At the MACE-MPA-0 (machine-learned potential) level, CuSbTe in Pmn2$_1$ shows a bulk modulus B of 52 GPa. According to TASK, V2MoO8 in Cmm2 has a computed smallest valence-to-conduction band gap at the same k-point of 1.903 eV. At the rVV10 level, HfSSe$_7$Sn$_3$ in P3m1 shows a bulk modulus B of 35 GPa. Measurements on CS14 (R-3m) at ambient pressure find a volume of 25.30 Å³/atom (diffraction). According to r²SCAN+D3(BJ), CS14 in R-3m (at 0.5 GPa) has an atomic volume of 24.4 Å3/atom. Measurements on unstrained O12Sc6W (R-3) find a = 9.321, c = 8.82 Å (diffraction). According to HSE06, O$_{12}$Sc$_6$W in R$\bar{3}$ (uniaxial strain ∥ [1$\bar{1}$00]: +2%) has a unit-cell parameter c of 8.702 angstrom, a mass density of 4.924 g/cm^3, a mean NN distance of 2.000 angstrom, a shortest O–neighbor distance in the first coordination shell of 1.905 angstrom, a longest center-to-vertex distance in the O coordination polyhedron of 2.258 angstrom and a mean transverse normal strain of -0.621 %. According to GAM, InPd$_2$Zn in P4/mmm (remark: without LO-TO splitting) has a highest optical phonon frequency at Γ of 185 cm⁻¹. At the SOGGA level, Cu2MoBr6 in R-3 shows a magnetic moment per atom of 0.22 μ_B/atom. Measurements on Ca3WO6 (P21/c) at ambient pressure find a band gap of 3.6 eV (powder, diffuse reflectance). At the LDA level, double perovskite tricalcium tungstate (under 4.5 GPa) shows a computed band gap of 3.21 eV. At the LDA level, β-oxygen in R$\bar{3}$m ((0001) in-plane biaxial strain of +2%, no out-of-plane cell relaxation) shows a maximum local spin moment of 0.568 μB, an E(ε) − E(0) of 0.842 meV/atom and an average of the two in-plane principal stresses (tension taken as positive) of 0.428 GPa. According to LDA, Se$_4$TeZr in C2/m ((100) in-plane biaxial strain of +3%, no out-of-plane cell relaxation) has a computed band gap of 0.52 eV. At the MACE-MPA-0 (machine-learned potential) level, HfLi$_4$Na$_4$O$_8$Zr in P$\bar{1}$ (remark: without LO-TO splitting) shows a highest optical phonon frequency at Γ of 603 cm⁻¹. According to PBEsol, Cl$_6$Rb$_2$Re in Fm$\bar{3}$m (constrained to the K$_2$ReCl$_6$ lattice) has a maximum local spin moment of 2.284 μB and a median energy of optical transitions of 8.200 eV. At the HSE06 level, HgSeTeZn in Pmn2$_1$ (uniaxial strain ∥ [100]: +0.5%) shows a computed band gap of 0.53 eV. At the PBEsol level, Mg$_3$SeTe$_2$ in P$\bar{3}$m1 shows an E$_f$ of -0.95 eV/atom. At the PBEsol+SOC level, 2H-vanadium disulfide in P6$_3$/mmc shows a magnetic moment per atom of 0.26 μ_B/atom. According to r2SCAN, Pt$_2$S$_4$Te$_2$Zr in C2/m has an atomic volume of 24.6 Å3/atom.